Computed values

crystal	space group	case	theory	remark	result	observed
sulfurous dichloride (SOCl2)	No. 11	at p = 2 GPa	HSE03	-	computed band-gap energy 3.98 eV	-
MoZn3	Pmm2	on the lattice of MoPd3	HISS	-	computed band-gap energy 0.00 eV	-
Bi2Zn2RbCs	No. 164	-	PET-OMat-S (machine-learned potential)	without LO-TO splitting	highest Γ-point phonon frequency 147 cm^-1	-
dihafnium sulfide (Hf2S)	No. 194	uniaxial [11-20] strain of +2.4%	SevenNet-l3i5 (machine-learned potential)	without LO-TO splitting	highest Γ-point phonon frequency 324 cm^-1	-
silicon ditelluride (SiTe2)	No. 122	-	rev-vdW-DF2	-	computed lowest direct bandgap 1.493 eV	-
Ni3Au	No. 221	at the lattice parameters of AuCu3	r2SCAN+SOC	-	near-Fermi-level density of states (DOS, window half-width ≈ 0.2 eV) 1.432 states/eV per atom; largest single-site spin moment (m_max) 0.734 μB; largest orbital moment magnitude on any atom 0.050 μB	-
Ga6AlP3Bi4	No. 160	-	DFT (LDA)	-	near-Fermi-level density of states (DOS, window half-width ≈ 0.4 eV) 0.109 states/eV per atom	-
eta-trimanganese dinitride	-	uniaxial [001] strain of -2.4%	MS-B86bl	-	volume per atom 10.0 Å3/atom	-
ZrPd3	I4/mmm	-	AM05	-	ΔH_f -0.79 eV per atom	ZrPd3 (P63/mmc): formation enthalpy = -337.6 kJ/mol (powder, direct synthesis calorimetry)
Zn2RhSc3	No. 123	-	PET-OMat-S (machine-learned potential)	without LO-TO splitting	highest Γ-point phonon frequency 261 cm^-1	-
Rb2Ga2SiGe	P-6m2	-	hybrid DFT (HSE06)	-	computed lowest direct bandgap 0.867 eV	-
Ga2In2P3Sb	No. 35	-	DFT (r2SCAN)	-	K_0 67 GPa	-
Ba3P2O2Se6	No. 164	under biaxial strain of -0.75% in the (0001) plane	PET-OMat-S (machine-learned potential)	-	strain energy per atom 0.450 meV/atom; average in-plane stress (tensile positive) -0.339 GPa	-
Mg3Pd4Al2	P-3m1	-	r2SCAN+SOC	-	volume per atom 15.4 Å3/atom	-
V3S5Se	No. 8	-	r2SCAN+rVV10	without LO-TO splitting	highest Γ-point phonon frequency 454 cm^-1	-
PdLaGe2Si	No. 107	-	HISS	-	elastic modulus C33 158.9 GPa; elastic modulus C44 62.81 GPa; VRH Poisson's ratio 0.328; longitudinal sound speed in the polycrystalline material 4.776 km/s; isotropic aggregate V_S 2.417 km/s; θ_D from elastic constants 300.9 K	-
Zn2Cd2SSe3	No. 156	-	PET-OMAD-S (machine-learned potential)	-	K_0 58 GPa	-
YSH	No. 194	at the lattice parameters of YSeH	hybrid DFT (HSE06)	-	computed band-gap energy 3.11 eV	-
Sn2NiAuPd	No. 156	under biaxial strain of -0.5% in the (10-10) plane	LDA (VWN)	-	near-Fermi-level density of states (DOS, window half-width ≈ 0.2 eV) 0.420 states/eV per atom	-
Zn2NaRbP2	No. 99	-	hybrid DFT (HSE06)	-	ΔH_f -0.45 eV per atom	-
scheelite scandium orthovanadate	-	-	DFT (PBEsol)	-	ΔH_f -2.95 eV per atom	-
AgSrAsO4	No. 63	-	vdW-DF-cx	-	computed band-gap energy 1.21 eV	-
Al2Ru	No. 139	-	AM05+SOC	without LO-TO splitting	highest Γ-point phonon frequency 453 cm^-1	-
Ba2CuO4	I4/mmm	on the lattice of Ba2AgO4	hybrid DFT (HSE06)	-	near-Fermi-level density of states (DOS, window half-width ≈ 0.2 eV) 0.154 states/eV per atom	-
Zr4AgZn	P4/mmm	-	DFT (PBEsol)	-	volume per atom 20.1 Å3/atom	-
PtCo4	No. 71	-	DFT (PBEsol)	-	magnetization M 1.41 Bohr magnetons per atom	-
AgLaPbSeTe2	No. 63	-	hybrid DFT (HSE06)	-	crystal density 7.233 g/cm³; average distance from each atom to its closest neighbor 2.883 Å; unit-cell edge length a 4.451 Å; lattice parameter b 14.62 Å; cell length c 11.12 Å; average distance from the Pb site to its 9 nearest neighbors 3.489 Å	-
Sr3Na3AsSb2	No. 189	-	DFT (PBEsol)	-	electron band mass 0.12 m_0	-
β-Ge3N4	P63/m	+1.2% shear strain between [1-100] and [11-20]	HSE06+BSE	-	refractive index n at 589 nm with electron-hole interaction 2.214	unstrained Ge3N4 (Fd-3m): refractive index = 2.4 (Brillouin scattering combined with laser ultrasonics)
Os4YLa	No. 216	-	DFT (PBEsol)	-	lowest zone-center optical phonon frequency (negative if imaginary) 27.74 cm^-1	-
YScZn2Ga2	P-3m1	-	HSE03	-	computed band-gap energy 0.00 eV	-
YGaK2O4	No. 10	-	DFT (r2SCAN)	without LO-TO splitting	highest Γ-point phonon frequency 554 cm^-1	-